Calculated properties

With r2SCAN+rVV10, with independent particles, we obtain for Bi3TeTm4 (space group Cmmm) a film extinction coefficient at 193 nm of 2.10 and a 193 nm refractive index (RI) of the film of 1.64.
Calculations on Bi2CdMnO6 (space group C2/c) with r2SCAN+U (remark: the magnetic order is undecided) yield a net magnetic moment μ of 0.30 Bohr magnetons per atom.
With PBEsol, we obtain for antifluorite AsRh2 a theoretical density of 10.26 g cm⁻³, a decomposition energy (negative if stable) of -75 meV atom⁻¹ and a DOS(EF) of 0.34 per eV per atom.
With r2SCAN+rVV10, we obtain for Bi2Sn2Te5 (space group P-3m1) a theoretical density of 7.11 g cm⁻³, a decomposition energy (negative if stable) of 3 meV atom⁻¹ and a cohesive energy of 3.00 eV/atom.
With r2SCAN+U, with HSE06's ε∞, we obtain for CoLi8O6 (space group P63cm) a highest zone-centre vibrational frequency including the LO shift of 762 cm^-1.
Calculations on CuRhZr(130) (space group Cmcm) with PBEsol yield a vacuum work function of 4.08 eV.
Calculations on LuNaO2 (space group R-3m) with r2SCANh yield an ε∞ of 3.29, a lowest zone-center optical phonon frequency of 137 cm^-1 and a highest zone-centre vibrational frequency including the LO shift of 566 cm^-1.
Calculations on Ga4O11Sc4 (space group P1) with phonons at Γ and the response to a field (r2SCAN) yield a static dielectric constant εs (AMSET input) of 25.5 and an effective polar optical phonon energy ħω_po of 69 meV.
With r2SCANh, we obtain for CdMgS4Zn2 (space group Pc) a theoretical band gap of 3.35 eV.
Calculations on I6Li3Lu (space group C2) with Boltzmann equation in r2SCAN yield a r2SCAN average phonon linewidth-to-frequency ratio at 300 K of 31.9 %.
With PBEsol, we obtain for the (001) surface of MoCoB2 (space group Pnma) (no spin) a γ_surf of 2.90 J m-2.
Experiment gives CoSi (P213) a linear thermal expansion coefficient of 11.1 10⁻⁶/K (293 to 1073 K). Calculations on B20 CoSi (space group P213) with r2SCAN, quasi-harmonic to first order yield an average linear CTE at 300 K (r2SCAN) of 8.7 ppm/K, a mean linear CTE (300–1000 K, r2SCAN) of 9.81 ppm/K, a r2SCAN Grüneisen parameter γ at 300 K of 1.86 and a (∂P/∂T)_V at 300 K (r2SCAN) of 6.20 MPa/K.
Calculations on Mg2OTe(001) (space group Pmmn) with r2SCAN yield an E_vac − E_VBM of 5.35 eV.
Calculations on AgCa3Zn (space group P21/m) with revTPSS yield a cell volume per atom of 28.6 Å³/atom.
With phonons alone in r2SCAN, at 300 K, we obtain for NiPd3Si4 (space group P21/m) an electron mean free path λ at 300 K (r2SCAN) of 9.0 nm.
Calculations on Cd4Ga2O7 (space group P63/mmc) with r2SCAN yield a cell volume per atom of 13.6 Å³/atom.
With r2SCAN, we obtain for Bi24O41V2(001) (space group P222) a γ_surf of 0.60 J m-2.
Calculations on NSc2 (space group R-3m) with r2SCAN yield a net magnetic moment μ of 0.00 Bohr magnetons per atom.
Calculations on TlBiO3 (space group R3c) with r2SCANh yield a static k value of 27.1.
Calculations on orthorhombic K3S4Sb with r2SCAN+rVV10 yield a formation energy of -1.08 eV/atom.
With r2SCAN, we obtain for BiMgO3(010) (space group P21/c) a γ_surf of 0.63 J m-2.
Calculations on Ta2NbB2 (space group P4/mbm) with r2SCAN yield a cell volume per atom of 12.6 Å³/atom.
With HSE06, we obtain for O12Sc4Ti3 (space group P-1) a theoretical minimum vertical gap between the valence and conduction bands of 4.53 eV.
As measured, MgNb2O6 (Pbcn) has an optical gap of 4.2 eV (single crystal, 15 K, optical absorption edge). With HSE06, we obtain for MgNb2O6 (space group P42/mnm) a theoretical minimum vertical gap between the valence and conduction bands of 3.62 eV.
With r2SCAN, we obtain for BSbZr2 (space group P63/mmc) a cell volume per atom of 19.2 Å³/atom.
Calculations on Ga4Sc4Y5 (space group I4/m) with r2SCAN yield a theoretical density of 4.69 g cm⁻³, a decomposition energy (negative if stable) of 49 meV atom⁻¹, a cohesive energy of 4.18 eV/atom and a DOS(EF) of 0.72 per eV per atom.
With HSEsol, we obtain for AlAsGa2Se3 (space group Cm) a net magnetic moment μ of 0.00 Bohr magnetons per atom.
With r2SCAN, we obtain for B3Rh7 (space group P63mc) a line resistivity at 8 nm linewidth and 300 K (square cross-section, r2SCAN with any spin-orbit coupling correction) of 116.8 micro-ohm cm, an electron transport relaxation time τtr at 300 K (Drude model, r2SCAN, incl. any SOC correction) of 7.4 fs, a phonon-limited resistivity at 77 K from the Ziman formula (r2SCAN, including any spin-orbit correction) of 17.96 micro-ohm cm, a ħω_p (r2SCAN, incl. any SOC correction) of 2.45 eV, a relative temperature coefficient of the electron-phonon resistivity, d(ln ρ)/dT, at 300 K of 0.366 % per K and a maximum-to-minimum directional resistivity ratio from r2SCAN with any spin-orbit coupling correction of 1.07.
With HSE06, we obtain for Cu2InSe3 (space group Cc) a theoretical band gap of 0.00 eV.
With Boltzmann equation in r2SCAN+rVV10, with Cd's mass set to 65.4, we obtain for CdIn4P4S (space group R3m) (temperature: 300, grain: 20, mass of: Cd, mass: 65.4) an orientation-averaged phonon thermal conductivity at 300 K from the Boltzmann transport equation using r²SCAN and a modified mass for one element of 27.31 W/(m K), a phonon thermal conductivity κph in the highest-κ direction at 300 K, from the Boltzmann equation with r2SCAN and a modified mass for one element of 29.26 W/(m K), a lowest directional κL at 300 K (r2SCAN, phonon BTE, mass of one element altered) of 23.41 W/(m K), a κL,max/κL,min at 300 K (r²SCAN, BTE, mass of one element modified) of 1.25, an isotopically pure average lattice thermal conductivity at 300 K (r2SCAN, BTE, one element's mass changed) of 27.73 W/(m K) and an average phonon linewidth-to-frequency ratio at 300 K from the r2SCAN Boltzmann transport equation with the mass of one element modified of 0.72 %.
Calculations on O10Sn4Ti (space group P-1) with HSE06 yield a cell volume per atom of 11.7 Å³/atom.
With HSE06, we obtain for BMgNaO3 (space group C2/c) a theoretical band gap of 5.54 eV.